Calculated properties

At the PBEsol level, GeSi2 (space group I4_1/amd, no. 141) (at 0.5 GPa) (remark: doubtful: two programs disagree under PBEsol) shows a κ_ph ∥ c at 300 K of 44.83 W/mK.
According to PBEsol, Sc2In3Ga3N8 (space group P3m1, no. 156) has a stiffness matrix element C13 of 106.7 GPa, a stiffness matrix element C33 of 247.8 GPa, a stiffness matrix element C44 of 53.41 GPa, a Poisson's ratio (Voigt–Reuss–Hill average) of 0.324, an isotropic aggregate V_P of 6.367 km s⁻¹ and a shear sound speed (polycrystalline) of 3.250 km s⁻¹.
According to r2SCAN, EuPdGe3 (space group I4mm) has a cell volume per atom of 20 Å³ per atom.
According to HISS, CaIn2SnO6 (space group R3, no. 146) (at 9 GPa) has a cell volume per atom of 12 Å³ per atom.
At the rVV10 level, NaZnCl3 (space group Cmc21) shows a ρ of 2.636 g/cm^3, a mean distance to the closest neighbouring atom of 2.373 angstrom, an a of 3.860 angstrom, a cell parameter along the b axis of 19.66 angstrom, a lattice parameter c of 6.465 angstrom and an average distance from the Na site to its 5 nearest neighbors of 2.740 angstrom.
According to r2SCAN, Ta2NbWCu2 (space group Cmmm) (on the lattice of Ta2NbWRu2) has a mean distance to the closest neighbouring atom of 2.743 angstrom and an average distance from the Cu site to its 14 nearest neighbors of 2.937 angstrom.
According to HSE06, Ru6GeSi2 (space group P-62m) (on the lattice of Pd6GeSi2) has a computed energy band gap of 0.0 eV.
According to MACE-MPA-0 (machine-learned potential), InGaB3N5 (space group Cm, no. 8) has an isotropic shear modulus μ (Hill approximation) of 123.7 GPa, a Hill-averaged Young's modulus of 316.6 GPa, a Poisson's ratio (Voigt–Reuss–Hill average) of 0.280, an isotropic aggregate V_P of 8.477 km s⁻¹, a shear sound speed (polycrystalline) of 4.687 km s⁻¹ and a θ_D^el of 762.9 K.
At the PBEsol level, CoPt3Si8 (space group Pm-3m, no. 221) shows a formation energy per atom of -0.5 eV atom⁻¹.
According to rigid-ion Morse (force field), CaIrO3-type magnesium metagermanate (ε_biax = -1% in the (010) plane) has a cell volume per atom of 9 Å³ per atom. Experiment gives unstrained MgGeO3 (C2/c) a volume of 10.88 Å³/atom (293 K, diffraction).
At the TASK level, CdZn3SSe3 (space group Cm, no. 8) shows an electron effective mass of 0.17 mₑ.
According to PBEsol, Li2CaOS (space group P4/mmm) (remark: without LO-TO splitting) has an ω_max(Γ) of 502 cm^-1.